DFT results

## trigonal selenium
PET-OMat-S (machine-learned potential) results
shear modulus (VRH average): 6.24 GPa
Young's modulus (Voigt–Reuss–Hill average): 14.90 GPa
elastic stiffness coefficient c11: 7.94 GPa
elastic stiffness coefficient c12: 1.90 GPa
elastic stiffness coefficient c13: 5.63 GPa
elastic stiffness coefficient c33: 59.65 GPa
experiment: shear modulus 6.6 GPa (trigonal gray, polycrystal), Young's modulus 24 GPa, C11 18.6 GPa (trigonal, single crystal, 298 K), C12 7.1 GPa (hexagonal, single crystal, 300 K), C13 26.2 GPa (hexagonal, single crystal, 300 K), C33 83.6 GPa (at room temperature, on a single crystal)

## monoclinic magnesium acetylide (MgC2) (C2/c)
PET-OMAD-S+D3(BJ) (machine-learned potential) results
mean atomic volume: 11.6 Å³ per atom

## tetragonal Pt8In2Bi (P4/mmm)
PET-OMAD-S (machine-learned potential) results
elastic stiffness coefficient c44: 52.64 GPa
isotropic Poisson ratio (VRH): 0.373
longitudinal sound speed in the polycrystalline material: 3.730 km/s
transverse wave speed c_T in a polycrystalline solid: 1.678 km/s
Debye temperature Θ_D from the average sound velocity: 218.5 K

## rhombohedral Al4HfZrC5 (R3m), (11-20) plane strained biaxially by -1%
DFT (PBE) results
mean atomic volume: 11.9 Å³ per atom

## orthorhombic ordered ReS1.5Te0.5 (Imm2)
PBE+D3(BJ) results
mean atomic volume: 19.2 Å³ per atom

## WMoTe4 (P-3m1), -1% biaxial strain in the (0001) plane
rev-vdW-DF2 results
m_e*: 0.45 m_e

## MgIn2S4 (Fd-3m)
DFT (PBEsol) results
mean atomic volume: 22.2 Å³ per atom
experiment: volume 21.80 Å³/atom (diffraction)

## orthorhombic CoCuGeSi (Pmc21), -1.2% [010] uniaxial strain
PET-OMat-S (machine-learned potential) results
strain-induced change in total energy: 0.522 meV atom⁻¹
uniaxial stress (+ tensile, − compressive): -1.040 GPa

## cubic K2TaBiO6 (Fm-3m)
DFT (PBEsol) results
isotropic Poisson ratio (VRH): 0.227
longitudinal sound speed in the polycrystalline material: 6.437 km/s
transverse wave speed c_T in a polycrystalline solid: 3.824 km/s
Debye temperature Θ_D from the average sound velocity: 529.3 K

## rhombohedral TlCrS2 (R3m)
DFT (r2SCAN) results
calculated E_g: 0.00 eV

## tetragonal BaC2 (I4/mmm)
GW (G0W0 from LDA) results
calculated direct gap E_g,dir: 4.256 eV

## trigonal MgAl2CGe (P3m1)
PET-OMAD-S (machine-learned potential) results
elastic stiffness coefficient c44: 55.95 GPa

## orthorhombic KInOS (Pmm2)
MACE-MPA-0 (machine-learned potential) results
mean atomic volume: 24.7 Å³ per atom

## orthorhombic Ba3Ti2SnO9 (Cmm2), +2.4% [010] uniaxial strain
DFT (r2SCAN) results
longest O–neighbour distance in the first coordination sphere: 2.097 angstrom
mean ε_trans: -0.624 %

## MnFeCo3Pd3 (R-3m)
WC results
magnetic moment per atom: 1.53 μB per atom

## hexagonal WO3 (P6/mmm), at 8 GPa
DFT (PBEsol) results
mean atomic volume: 14.3 Å³ per atom
experiment: WO3 (P6/mmm) at ambient pressure: volume 14.99 Å³/atom (diffraction)